First-principles data

Formula & Space group & System & Functional & Remark & Result & experiment \\
\hline
Tl4SbBi3 & P-43m & - & HSE & without LO-TO splitting & ω_max(Γ) 132 1/cm & - \\
SrPtP & P-6m2 & - & HSE & - & V/N 21.9 A^3/atom & - \\
CsIn2 & Imma & - & DFT-LDA & - & mean density of states in a window of roughly ±0.2 eV centred on EF 0.767 states/eV per atom & - \\
Co3AlNi2 & P3m1 & - & GGA-PBEsol & - & K0 203 GPa & - \\
MoWSe2Te2 & P-6m2 & - & rVV10 & - & single-crystal elastic constant C33 53.20 GPa; single-crystal elastic constant C44 15.29 GPa; isotropic Poisson ratio (VRH) 0.229 & - \\
BiTeF & P6_3mc & +2% biaxial (0001) strain at constant perpendicular cell length & HSE & without LO-TO splitting & ω_max(Γ) 210 1/cm & - \\
ReSn4 & I4/mmm & - & GGA-PBEsol & - & K0 81 GPa & - \\
BeZnGeTe4 & I-4 & - & HSE & without LO-TO splitting & ω_max(Γ) 456 1/cm & - \\
Pb4Zn2Se5Te & P-3m1 & - & GGA-PBEsol & - & ΔHf -0.43 eV atom⁻¹ & - \\
Au3Pd2 & I4/mmm & - & GGA-PBEsol & doubtful & mean density of states in a window of roughly ±0.2 eV centred on EF 0.469 states/eV per atom & - \\
CuAu-ordered CuInS2 & P-4m2 & +1% biaxial strain in the (100) plane & HSE & - & V/N 21.8 A^3/atom & unstrained CuInS2 (I-42d): volume = 21.20 Å³/atom (diffraction) \\
Ir2Ni4In2BC & I4/mmm & - & GGA-PBEsol & - & V/N 12.4 A^3/atom & - \\
magnesite (MgCO3) & R-3c & -1.5% biaxial strain in the (0001) plane & PET-OMat-S (machine-learned potential) & - & V/N 9.5 A^3/atom & unstrained MgCO3 (R-3c): volume = 9.31 Å³/atom (297 K, diffraction) \\
CdHg2Zn2Se5 & R3m & ε_biax = +2.4% in the (0001) plane & GGA-PBEsol & without LO-TO splitting & ω_max(Γ) 217 1/cm & - \\
Ag4Zn2Si2Se3S5 & P1 & - & rev-vdW-DF2 & doubtful: it includes the strain energy of another functional's geometry & ΔHf -0.48 eV atom⁻¹ & - \\
rhombohedral KNbO3 & R3m & - & PET-OMAD-S+D3(BJ) (machine-learned potential) & - & lowest zone-center optical phonon frequency (negative if imaginary) 161.1 1/cm; direction-averaged lattice contribution to the thermal conductivity at room temperature 9.180 W/(m K); 300 K lattice thermal conductivity (LTC) transverse to the c axis 9.283 W/(m K); c-axis phonon thermal conductivity κph at room temperature 8.976 W/(m K); orientation-averaged phonon thermal conductivity at room temperature for isotopically pure material 9.227 W/(m K) & KNbO3 (orthorhombic, Amm2): thermal conductivity = 4 W/(m K) \\
K2HfCl4Br2 & I4/m & - & r2SCAN+D3(BJ)-ATM & - & static εr 6.5 & - \\
TiSnS2Se2 & Pm & pressurized to 6 GPa & PBEsol+SOC & - & mean density of states in a window of roughly ±0.2 eV centred on EF 0.261 states/eV per atom & - \\
LaCuS2 & P3m1 & pressurized to 2 GPa & r2SCAN+D3(BJ) & - & V/N 21.7 A^3/atom & LaCuS2 (P21/c) at ambient pressure: volume = 20.70 Å³/atom (diffraction) \\
AgPt3 & Pmmm & on the lattice of RhPt3 & r2SCAN+rVV10 & - & theoretical band gap 0.00 eV & - \\
stannite-type Cu2CdSiTe4 & - & ε_biax = +3% in the (110) plane & SevenNet-l3i5+D3(BJ) (machine-learned potential) & - & V/N 28.3 A^3/atom & - \\
Cu2ZnPbSe4 & I-42m & - & r2SCAN+rVV10 & - & mean density of states in a window of roughly ±0.2 eV centred on EF 0.277 states/eV per atom & - \\
Si3GeS8 & I-42m & - & HSE06+D3(BJ) & - & V/N 20.4 A^3/atom & - \\
HgGa4P4Te & R3m & - & GGA-PBEsol & without LO-TO splitting & ω_max(Γ) 360 1/cm & - \\
HfVI6 & C2/m & - & r2SCAN+D3(BJ)-ATM & - & net spin moment 0.00 μB/atom & - \\
Rh3Cu6InSn2 & C2/m & - & r²SCAN & - & mass per unit volume 10.15 g/cm^3; nearest-neighbor distance averaged over all atoms 2.689 Å; a-axis length 9.496 Å; length of lattice vector b 5.392 Å; lattice constant c 6.663 Å; β (conventional cell) 91.24 ° & - \\
YTlS2 & C2/m & - & PBE0@PBE & - & theoretical band gap 2.75 eV & - \\
wurtzite SiGe & - & ε_biax = +2.4% in the (0001) plane & r²SCAN & - & energy relative to the unstrained structure 15.51 meV atom⁻¹; mean biaxial stress (tension positive) 4.779 GPa & - \\
MgBeZnTe3 & Imm2 & - & r²SCAN & - & highest Γ-point phonon frequency of the simulation cell 448.6 1/cm & - \\
PdIn2 & I4/mcm & ε_biax = +1.6% in the (100) plane & r²SCAN & - & mean density of states in a window of roughly ±0.2 eV centred on EF 0.366 states/eV per atom; mean biaxial stress (tension positive) 1.183 GPa & - \\
FeGe2 & I4/mcm & ε_biax = +1.6% in the (110) plane & r²SCAN & - & a-axis length 5.961 Å; lattice constant c 4.988 Å; mass per unit volume 7.539 g/cm^3; nearest-neighbor distance averaged over all atoms 2.550 Å; smallest first-neighbour distance of iron 2.494 Å; longest Fe–neighbour distance in the first coordination sphere 2.590 Å & unstrained FeGe2 (tetragonal, I4/mcm): a = 5.9, c = 4.94 Å, density = 7.7 g/cm³ \\
TaNi5 & Cmmm & - & HSE12s & - & lowest zone-center optical phonon frequency (negative if imaginary) 138.1 1/cm & - \\